First-principles data

DFT (PBEsol) predicts that Ca3N [P-3m1] has a ρ(300 K) of 10.2 μΩ·cm.
PBEsol, for the best-conducting or the mean polarisation gives Mg7PSr [I4mm] (wavelength: 532, thickness: 10) a first plasmon energy Ep (best-conducting or mean polarisation) of 11.50 eV.
r2SCAN meta-GGA gives GaH3La2Si [Amm2] a volume of 16.0 Å^3/atom.
r²SCAN+rVV10 gives Br3GeRb [R-3] an enthalpy of formation of -1.13 eV atom⁻¹.
r2SCAN meta-GGA predicts that IrLi4Pt3 [P-6m2] has a volume of 13.5 Å^3/atom.
HSE06 hybrid DFT gives KBi2O2Cl3 [Cmcm] a calculated smallest direct band-gap energy Eg,dir of 3.68 eV.
HSE06 hybrid DFT gives CsYZnSe3 [Cmcm] a calculated bandgap of 3.05 eV. Measurements on it find a band gap of 2.29 eV ((001) face, optical).
r²SCAN+rVV10 predicts that Se2SrTl2 [R-3m] has an enthalpy of formation of -1.20 eV atom⁻¹.
DFT (PBE) predicts that Ba2GaIr [Amm2] has an enthalpy of formation of -0.34 eV atom⁻¹.
anisotropic Eliashberg theory in PBEsol predicts that Mg2Y [Fd-3m] has a critical temperature within the anisotropic Migdal–Eliashberg formalism of 1.0 K.
isotropic Eliashberg theory in PBEsol gives LaRhSi [P2_13] a superconducting transition temperature from isotropic Eliashberg theory of 0.0 K. When it is measured, the superconducting temperature is 4.35 K (cubic).
r2SCAN meta-GGA gives BaC4O4 [I-4m2] a volume of 15.8 Å^3/atom. In experiments on BaC4O4 (I4/mcm), the volume is 13.94 Å³/atom (diffraction).
r²SCAN+rVV10 predicts that BrClSn [Pnma] has a volume of 27.4 Å^3/atom.
r2SCAN meta-GGA predicts that BaBiO2Cl [Cmcm] has an enthalpy of formation of -2.24 eV atom⁻¹.
DFT (PBEsol) predicts that AuN2Th2 [I4/mmm] has a net magnetic moment μ of 0.00 μB/atom.
r²SCAN+rVV10 predicts that Hg5Re2O10 [P21/c] has a hole effective mass in the heaviest direction of 3.44 mₑ, an energy separation to the next band at the valence band maximum of 0.23 eV, a closest approach in energy of the next band to the lowest conduction band in the vicinity of the CBM of 1.25 eV, a smallest energy separation to the next band among states near the valence band maximum of 0.00 eV, a magnitude of the exchange splitting of the conduction band edge of 0.00 eV and an energy separation between the VBM and the opposite-spin valence band edge of 0.00 eV.
r²SCAN+rVV10 predicts that CaCuMg [Pnma] has an average C_abs/V of a small sphere in water (λ = 700–1350 nm) of 3.5 μm² per μm³ and an average C_abs/V of a small sphere in water (λ = 400–700 nm) of 29.1 μm² per μm³.
r²SCAN+rVV10 predicts that K2MgP2Zn [Ibam] has a density ρ of 2.74 g/cc, an energy relative to the most stable decomposition products of 24 meV per atom and a cohesive energy of 2.75 eV atom⁻¹.
r2SCAN meta-GGA gives Na2Li2CaP2 [R-3m] an ε_elec from r2SCAN of 6.51.
the Wannier-Mott model (on r²SCAN's masses and permittivity) gives CsNa2Sb [Fm-3m] an a_exc (Wannier-Mott) of 41.5 Å and an exciton binding energy in the hydrogenic Wannier model of 0.023 eV.
DFT (PBEsol) predicts that PtSbSr [P-6m2] has a net magnetic moment μ of 0.00 μB/atom.
r2SCAN meta-GGA gives S3SrTe [P2_12_12_1] an enthalpy of formation of -0.98 eV atom⁻¹.
r²SCAN, harmonic predicts that AlNaSe2 [I-42d] has a min. optical phonon freq. at Γ (DFT-r2SCAN, neg. if imag.) of 63 1/cm, an ω_max(Γ) (r2SCAN, no LO-TO splitting) of 381 1/cm, a lowest r2SCAN phonon frequency at zone-boundary points q = G/2 (negative if imaginary) of 12 1/cm and a highest lattice vibrational frequency from the r2SCAN meta-GGA of 415 1/cm.
r²SCAN+rVV10 gives KMgP [P6_3/mmc] a net magnetic moment μ of 0.00 μB/atom.
r²SCAN+rVV10 gives PdSe2Te3 [P-3m1] a density ρ of 6.98 g/cc, an energy relative to the most stable decomposition products of 15 meV per atom, a cohesive energy of 3.06 eV atom⁻¹ and a Fermi-level density of states of 0.10 per eV per atom.
HSE06 hybrid DFT gives BeGeN2 [I-42d] a calculated smallest direct band-gap energy Eg,dir of 4.53 eV, a density ρ of 4.98 g/cc and an energy relative to the most stable decomposition products of 5 meV per atom. Experiment gives BeGeN2 (Pmc21) a band gap of 4.9 eV (powder, diffuse reflectance).
HSE06 hybrid DFT gives GaHSnSr [P3m1] a net magnetic moment μ of 0.00 μB/atom.
GLLB-SC gives CsCl-type ITl [Pm-3m] a calculated energy gap at the GLLB-SC level of 2.93 eV. Experimentally, ITl (Cmcm) has a band gap of 2.87 eV (single crystal, 2 K, polarised reflectance).
r2SCAN meta-GGA predicts that MgTi3N4 [Cmmm] has a bandwidth of hyperbolic dispersion of 0.00 eV, a chroma in the L*a*b* color space of 11, a lightness in CIE L*a*b* colour space of 51, a colour coordinate a* of 1, a b* component in CIE L*a*b* color space of -10 and a lowest principal plasma energy of 4.98 eV.
PBEsol, quasi-harmonic to first order predicts that AlS4Si [C2/m] has an αL (directional mean, 300 K, PBEsol) of 6.5 10⁻⁶/K, a DFT-PBEsol average linear TEC in the range 300–1000 K of 7.6 10⁻⁶/K and an average Grüneisen parameter at 300 K (PBEsol) of 0.42.
G₀W₀@r²SCAN (with r²SCAN's spin-orbit coupling added) predicts that GaPSi2 [R3m] has a calculated minimum direct band gap (G0W0+SOC) of 2.11 eV and a calculated energy difference between the lowest direct and fundamental quasiparticle gaps (G₀W₀ including spin–orbit coupling) of 0.47 eV.
r2SCAN meta-GGA predicts that CaGe2In6 [P4/mmm] (spin-paired calculation) has a density ρ of 6.32 g/cc, a cohesive energy of 2.80 eV atom⁻¹ and a Fermi-level density of states of 0.441 per eV per atom.